GW (G0W0 from PBE) predicts that InAlO3 (R-3c) has a calculated band gap of 3.7 eV.
PBEsol gives FeRu (Pm-3m) ((001)-plane biaxial strain: -1%) a calculated band gap of 0.0 eV.
HSE06@PBE predicts that NaAg2PS4 (P-42c) has a calculated band gap of 2.6 eV.
LAK gives Zr2AlC (P63/mmc) (constrained to the Ti2AlC lattice) a calculated band gap of 0.0 eV.
PBE0@PBE gives In2GaP3 (Cm) (-0.5% biaxial strain in the (001) plane) a calculated band gap of 2.3 eV.
PBEsol predicts that Ga3AlPAs3 (R3m) ((0001)-plane biaxial strain: -1%) has a calculated band gap of 1.0 eV.
r²SCAN gives Li2TaAsO6 (R3) a calculated band gap of 3.5 eV.
PBEsol predicts that Y2CoAl8 (P4/mmm) (constrained to the Y2CoGa8 lattice) has a calculated band gap of 0.0 eV.
GW (G0W0 from PBE) predicts that ScGaAl2N4 (Pm) has a calculated band gap of 4.4 eV.
HSE06@PBE predicts that KLi4NbO5 (P-1) has a calculated band gap of 6.1 eV.
LDA gives Na3H6PO7 (R3) a calculated band gap of 4.4 eV.
LDA (VWN) gives ordered In0.5Ga0.5S (P-6m2) a calculated band gap of 0.8 eV.
When unstrained MnAu (phase not stated) is measured, the band gap is 0 eV (metallic, no gap). r²SCAN predicts that β-MnAu ((111)-plane biaxial strain: +3%) has a calculated band gap of 0.0 eV.
PBEsol gives TiSiC2 (R3m) (ε_[0001] = +1.2%, uniaxial) a calculated band gap of 1.2 eV.
Measurements on Cd0.2Zn0.8S (alloy, F-43m) find a band gap of 3.25 eV (film, 190 nm, optical absorption). HSE06@PBE gives ordered Cd0.2Zn0.8S (P3m1) a calculated band gap of 2.5 eV.
In the lab, unstrained NiSi (Pnma) shows a band gap of 0 eV (metallic, no gap). optB88-vdW predicts that B20 NiSi (P213) (ε_[001] = +2.4%, uniaxial) has a calculated band gap of 0.0 eV.
In the lab, unstrained CdSe (hexagonal, P63mc) shows a band gap of 1.7 eV. HSE06 predicts that wurtzite CdSe ((0001) in-plane biaxial strain of +2.4%, no out-of-plane cell relaxation) has a calculated band gap of 1.0 eV.
Measurements on In0.75Ga0.25P (P63mc) find a band gap of 1.6 eV (nanostructure, 10 K, photoluminescence assigned to band-to-band emission). HSE06@PBE gives ordered In0.75Ga0.25P (Cm) (ε_[001] = -1%, uniaxial) a calculated band gap of 1.3 eV.
r2SCAN+rVV10 gives W2MoN3 (P3m1) ((0001)-plane biaxial strain: +2%) a calculated band gap of 0.0 eV.
PBE gives RuCoSi4 (P4/mmm) a calculated band gap of 0.0 eV.
As measured, MgSnN2 (alloy, Fm-3m) has a band gap of 2.3 eV. HSE06@PBE predicts that orthorhombic MgSnN2 has a calculated band gap of 2.2 eV.
AM05 predicts that Sr2ZrNbO6 (P4/mmm) has a calculated band gap of 0.0 eV.
PBEsol gives Pb2HfTiO6 (Fm-3m) a calculated band gap of 2.4 eV.
RPBE+SOC gives HfTaN2 (P-6m2) (+1% uniaxial strain along [0001]) a calculated band gap of 0.0 eV.